DFT results

Crystal	Space group	Theory	Formation energy per atom [eV atom⁻¹]	measured
Ba$_{3}$AsCl$_{3}$	Pm$\bar{3}$m	r2SCAN+rVV10	-2.4	-
Cs$_{3}$La$_{2}$NpSe$_{6}$	C2/m	r2SCAN+rVV10	-2.0	-
CoInSn	F$\bar{4}$3m	r2SCAN	0.1	-
Sr$_{2}$Pt$_{4}$SnBi$_{3}$	P$\bar{4}$m2	r2SCAN+rVV10	-0.6	-
Na$_{6}$TlCl$_{8}$	Fm$\bar{3}$m	r2SCAN+rVV10	-1.9	-
Ti3O5	Cmc21	r2SCAN+U	-3.2	Ti3O5 (C2/m): formation enthalpy -586.9 kcal/mol (298 K)
BaCa$_{2}$LaRh	P4/mmm	r2SCAN	-0.3	-
BaMg2Rh	Cmcm	r2SCAN	-0.3	-
V$_{2}$W$_{2}$Mo$_{3}$	C2/m	r2SCAN	-0.1	-
NaY$_{2}$BiO$_{6}$	R3	r2SCAN	-2.5	-
monoclinic TlGaS$_{2}$	-	r2SCAN+rVV10	-0.8	-
Ni$_{5}$Si	P$\bar{6}$2m	r2SCAN	-0.2	-
CH$_{7}$N$_{7}$O$_{4}$	Pc	r2SCAN+rVV10	-0.2	-
CuSe2	Pnnm	r2SCAN	-0.1	formation enthalpy -43.1 kJ/mol, or -0.149 eV per atom (at 298 K, by calorimetry)
Y$_{3}$Mg$_{3}$IrCuGa	P$\bar{6}$	r2SCAN	-0.5	-
Na$_{3}$Cu$_{2}$O$_{4}$	P2$_{1}$/c	r2SCAN	-1.2	-
CaSi	Pnma	r2SCAN	-0.6	CaSi (Cmcm): formation enthalpy -99.2 kJ/mol (give or take 0.023, at 298 K, from vapour pressures by Knudsen effusion)
Ba$_{5}$Al	C2/m	r2SCAN	-0.1	-
NbPt$_{4}$Zn$_{3}$	P4/mmm	r2SCAN	-0.7	-
CrPd5	P-62m	r2SCAN	-0.1	-
Cu$_{5}$Au	Cmmm	r2SCAN	0.0	-
SmPoCl	P4/nmm	r2SCAN+rVV10	-2.0	-
YbPdPb	P$\bar{6}$2m	r2SCAN	-0.7	-
Fe5O3F7	C2	r2SCAN+U	-2.2	-
Sc4MgRu3	P4/mmm	r2SCAN	-0.5	-
Co$_{4}$PtGa$_{5}$	P4/mmm	r2SCAN	-0.2	-
CsAuBr₄	C2/c	r2SCAN+rVV10	-0.9	-
BeFe$_{2}$Br$_{8}$	P1	r2SCAN+U+rVV10	-0.7	-
W2TeSe3	Pm	r2SCAN+rVV10	-0.4	-
K2MnU3O11	R-3c	r2SCAN+U	-3.0	-
K₃Sr₂US₆	C2/m	r2SCAN+rVV10	-1.9	-
Na$_{2}$CePaSe$_{4}$	P2/m	r2SCAN+rVV10	-1.7	-